{"compound": "antiperovskite Cu3PdN", "method": "r²SCAN", "volume [Å³ per atom]": 11.4}
{"compound": "trigonal ScGaSb2", "space_group": "No. 156", "method": "optB88-vdW", "volume [Å³ per atom]": 32.9}
{"compound": "PdPtSbBi", "space_group": "P3m1", "method": "GGA-PBEsol", "remark": "doubtful: it includes the strain energy of another functional's geometry", "formation energy [eV per atom]": -0.35}
{"compound": "rhombohedral Hf2ZrS6", "space_group": "No. 148", "system": "+2.25% biaxial strain in the (0001) plane, other dimensions held", "method": "PBE0@PBE", "calculated band gap [eV]": 2.60}
{"compound": "hexagonal W5Ge3", "space_group": "No. 193", "system": "+1% biaxial strain in the (10-10) plane", "method": "SevenNet-0 (machine-learned potential)", "volume [Å³ per atom]": 15.8}
{"compound": "triclinic InGa3AlN5", "space_group": "No. 1", "system": "P1 order with 80% unlike pairs", "method": "LDA", "remark": "doubtful: it includes the strain energy of another functional's geometry", "energy relative to the Cm order [meV/atom]": -2.621}
{"compound": "rhombohedral thallium antimony telluride (TlSbTe2)", "space_group": "No. 166", "method": "GGA-PBE", "shear modulus (Hill average) [GPa]": 18.21, "Young's modulus (Hill average) [GPa]": 45.35, "elastic constant C11 [GPa]": 59.91, "elastic constant C12 [GPa]": 14.25, "elastic constant C13 [GPa]": 20.72}
{"compound": "orthorhombic PtSi2C2Sn", "space_group": "No. 44", "system": "-1% uniaxial strain along [100]", "method": "GGA-PBE", "longest distance from Pt to its first shell of neighbours [Å]": 2.385, "mean transverse strain [%]": 0.160}
{"compound": "low cristobalite (silica)", "system": "-1.2% uniaxial strain along [100]", "method": "PET-MAD-S 1.6+D3(BJ) (machine-learned potential)", "volume [Å³ per atom]": 13.5, "experiment": "unstrained SiO2 (P41212): volume 14.35 Å³/atom (diffraction)"}
{"compound": "rhombohedral ScBi2FeO6", "space_group": "No. 146", "system": "+2% biaxial strain in the (0001) plane", "method": "GGA-PBE", "lattice constant a [Å]": 5.830, "lattice constant c [Å]": 14.26, "density [g/cm³]": 7.295, "mean distance to the nearest neighbour [Å]": 2.076, "shortest distance from Fe to its first shell of neighbours [Å]": 1.991, "longest distance from Fe to its first shell of neighbours [Å]": 2.231}
{"compound": "Na2PbPBr", "space_group": "Cmmm", "method": "LDA", "volume [Å³ per atom]": 26.9}
{"compound": "trigonal TiMoSSe3", "space_group": "No. 156", "method": "GGA-PBE", "remark": "doubtful: it includes the strain energy of another functional's geometry", "formation energy [eV per atom]": -0.86}